Calculated properties

crystal, symmetry, system, theory, result, experiment
NbTi5O12, C2/m, "neutral Ti vacancy defect (site 3 of 3), 36-atom cell", r2SCAN, mean density of states in a window of roughly ±0.4 eV centred on E_F 0.337 states/eV per atom, -
Hf3ZrCN3, Pm-3m, -, PBEsol, mean density of states in a window of roughly ±0.4 eV centred on E_F 0.281 states/eV per atom, -
AuAg2, I4/mmm, "neutral Au vacancy defect, 27-atom cell", r2SCAN+SOC, mean density of states in a window of roughly ±0.4 eV centred on E_F 0.254 states/eV per atom, -
W4MoN5, P-6m2, "Ta replacing W (site 1 of 2), 1 in 16", PBEsol, mean density of states in a window of roughly ±0.4 eV centred on E_F 0.511 states/eV per atom, -
Hf2Zr16Zn3N3, P1, close pair, HSE06, mean density of states in a window of roughly ±0.4 eV centred on E_F 0.595 states/eV per atom, -
Sc4RuInGa2, R-3m, "neutral Ru vacancy defect, 32-atom cell", PBEsol, mean density of states in a window of roughly ±0.4 eV centred on E_F 0.490 states/eV per atom, -
La3Pd2Ag, R-3c, "neutral Ag-on-Pd antisite, 24-atom cell", PBEsol, mean density of states in a window of roughly ±0.4 eV centred on E_F 0.916 states/eV per atom, -
Au5Al2, P-1, "Zn substituting for Al, 1 in 8", r2SCAN, mean density of states in a window of roughly ±0.4 eV centred on E_F 0.274 states/eV per atom, -
HfVAl2, P4/mmm, "neutral interstitial C atom, 32-atom cell", SG4, mean density of states in a window of roughly ±0.4 eV centred on E_F 0.739 states/eV per atom, -
Mg5YAg6, P2/m, "In replacing Mg (site 1 of 3), 10% In", BEEF-vdW, mean density of states in a window of roughly ±0.4 eV centred on E_F 0.356 states/eV per atom, -
MgZrSb2, P-3m1, -, r2SCAN, mean density of states in a window of roughly ±0.4 eV centred on E_F 0.304 states/eV per atom, -
Cr3Si-type Mo3Al, -, "Pb replacing Al, 1 in 8", r2SCAN, mean density of states in a window of roughly ±0.4 eV centred on E_F 0.453 states/eV per atom, -
V2PdAuS4, P-3m1, -, HSE06, mean density of states in a window of roughly ±0.4 eV centred on E_F 0.234 states/eV per atom, -
BaAu3Si, C2/m, "neutral Au vacancy (8-fold site), 30-atom cell", HSE06, mean density of states in a window of roughly ±0.4 eV centred on E_F 0.324 states/eV per atom, -
L12 Mn3Ge, Pm-3m, -, r2SCAN, mean density of states in a window of roughly ±0.4 eV centred on E_F 0.756 states/eV per atom; spin polarization near the Fermi level -32.96 %; maximum spin magnetic moment on a single atom 3.178 Bohr magnetons, "ordered moment = 0.87 μB (powder, for Mn, saturation magnetisation per Mn)"
SrCa2Zn2, C2/m, "Na replacing Sr, 1 in 5", PBEsol, mean density of states in a window of roughly ±0.4 eV centred on E_F 0.848 states/eV per atom, -